## PtTiSi₂ (No. 26)
GGA-PBE results
formation energy: -0.56 eV/atom

## CuY (No. 221), (110) surface plane, 7.4 Å film
GGA-PBE results
computed band gap: 0.00 eV
expt.: bulk CuY (B2 (CsCl type), Pm-3m): band gap = 0 eV (a metal, no gap)

## Zn₃Hg₂CdSe₆ (No. 8), (010) surface plane, 6.3 Å film
HSE06@PBE results
ionization energy: 6.25 eV

## Li₈Se₃SO₁₆ (No. 1)
r²SCAN results
density: 2.752 g/cm³
mean distance to the nearest neighbour: 1.692 Å
lattice constant a: 5.086 Å
lattice constant b: 8.395 Å
lattice constant c: 8.618 Å
mean distance from S to its 4 nearest neighbours: 1.482 Å

## ZnBi (Pbca), (010) surface, 7.9 Å film
revPBE+D3(BJ) results
remark: doubtful: it includes the strain energy of another functional's geometry
surface energy: 0.42 J/m2

## C15 W₂Hf, neutral vacant W site (Va_W), 24-atom cell
GGA-PBEsol results
density of states within about 0.4 eV of the Fermi level: 0.688 states/eV per atom

## InTe (P-6m2), sheet, 2 layers
DFT-LDA results
remark: doubtful
ionization energy: 5.06 eV

## NiCoHfSi₂ (No. 12)
SevenNet-l3i5 (machine-learned potential) results
formation energy: -0.78 eV/atom

## LiMgP (No. 189), (101̄0) surface plane, 11.3 Å film
GGA-PBE results
surface energy: 0.86 J/m2

## BaSe₂ (No. 15), (010) surface plane, 7.2 Å film
r2SCAN+D3(BJ) results
computed band gap: 1.02 eV

## Hf3ZrSSe7 (Cm), sheet, 1 layer
PBE+D3(BJ) results
cleavage energy: 0.44 J/m2

## HfZr2TiO8 (P2), S substituting for O (site 2 of 4), 1 in 32
GGA-PBE results
remark: doubtful: it includes the strain energy of another functional's geometry
substitution energy: 4.25 eV

## GaAlAsSb (Pm)
PET-OMat-S+D3(BJ) (machine-learned potential) results
shear modulus (Hill average): 31.96 GPa
Young's modulus (Hill average): 81.05 GPa
highest zone-centre vibration of the computed cell: 364.1 cm⁻¹
Poisson's ratio (Hill average): 0.268
Vickers hardness (empirical estimate): 4.827 GPa
longitudinal speed of sound in a polycrystal: 4.628 km/s

## WSSe (No. 160)
HSE06@PBE results
computed band gap: 1.25 eV
expt.: WSSe (R3m): optical gap = 1.77 eV (film, 1 layer, 295 K, micro-photoluminescence peak)

## NbTiGe₂ (No. 65), (010) surface plane, 9.4 Å film
GGA-PBE results
work function: 3.87 eV

## Ga₂InAs₂Sb (No. 156), (112̄0) surface plane, 6.4 Å film
PET-MAD-S 1.6+D3(BJ) (machine-learned potential) results
surface energy: 0.64 J/m2

## ordered Sn₀.₂Si₀.₈C (No. 82), neutral antisite Sn on the C sublattice (Sn_C) (next to 4 Si), 40-atom cell
GGA-PBEsol results
computed widest gap near the Fermi level: 0.665 eV
computed gap between filled and empty levels: 0.665 eV

## WTe₂, Sb-on-W substitution (Sb_W) in a sheet, 1 in 12
GGA-PBE results
remark: doubtful: it includes the strain energy of another functional's geometry
substitution energy: 2.40 eV

## BaPbS2O6 (P21/m)
SevenNet-l3i5 (machine-learned potential) results
formation energy: -1.75 eV/atom

## orthorhombic GaLaO₃ (No. 62)
GGA-PBE results
computed smallest direct gap: 3.840 eV
expt.: band gap = 4.4 eV

## ZrHf₂Se₅Te, isolated sheet
GGA-PBEsol results
remark: doubtful
density of states within about 0.4 eV of the Fermi level: 0.147 states/eV per atom

## SiO₂ (No. 82), (110) surface plane, 12.5 Å film
AM05 results
ionization energy: 8.15 eV
expt.: SiO2 (amorphous): ionisation energy = 9.4 eV

## TaCrS₄ (No. 187), neutral vacant Cr site (Va_Cr), 24-atom cell, from the pure elements
rev-vdW-DF2 results
remark: doubtful: the cell, or its vacuum, may be too small for this result
formation energy: 4.58 eV

## Pb₂CdCl₆ (No. 162)
PET-OMat-S (machine-learned potential) results
volume: 30.1 Å³/atom

## Mg3SSeTe (P3m1), (11-20) surface, 4.2 Å film
r²SCAN results
remark: doubtful: it includes the strain energy of another functional's geometry
surface energy: 0.39 J/m2

## 2H-NbS₂ (No. 194), isolated sheet, 2 layers
rVV10 results
cleavage energy: 0.46 J/m2

## ZnMg₂O₃ (No. 11), neutral vacant O site (Va_O) (next to 3 Mg and 3 Zn), 24-atom cell, from the pure elements
SevenNet-0 (machine-learned potential) results
formation energy: 5.47 eV

## epsilon-Bi₂O₃ (No. 56)
GGA-PBEsol results
lattice constant a: 4.921 Å
lattice constant b: 12.65 Å
lattice constant c: 5.615 Å
density: 8.856 g/cm³
mean distance to the nearest neighbour: 2.138 Å
shortest distance between two atoms: 2.119 Å
expt.: a = 4.955, b = 12.73, c = 5.585 Å (293 K, diffraction, on the paper's own axes); Bi2O3 (α (bismite), P21/c): density = 9.37 g/cm³ (calculated from unit cell, X-ray density)

## chalcopyrite CdSnAs2 (I-42d), (110) surface, 6.5 Å film
HSE results
ionization energy: 5.33 eV

## hexagonal MgB₂, Cd-on-Mg substitution (Cd_Mg), 1 in 8
GGA-PBE results
density of states within about 0.4 eV of the Fermi level: 0.219 states/eV per atom

## SnSb (No. 119), (100) surface plane, 6.1 Å film
GGA-PBE results
mean distance to the nearest neighbour: 3.106 Å
distance between the film's outermost nuclei: 3.388 Å
shortest distance between two atoms: 3.106 Å

## InAl3N2P2 (Pm)
GGA-PBE results
formation energy: -0.53 eV/atom